With HSE06, we obtain for tetragonal double perovskite Sr₂GaSbO₆ a calculated electronic band gap of 3.24 eV. Experiment gives it a band gap of 3.52 eV (powder, 295 K, diffuse reflectance). Calculations on hexagonal Sc₃Hf₂Sb₃ in P6₃/mcm, no. 193 with r2SCAN+rVV10 yield a calculated electronic band gap of 0.00 eV. Calculations on tetragonal Li₃MnO₃ in P4₂/mnm, no. 136 with HSE06 yield a calculated electronic band gap of 4.01 eV. Calculations on SrB2O4 in Pbcn with HSE06 yield a calculated electronic band gap of 6.84 eV.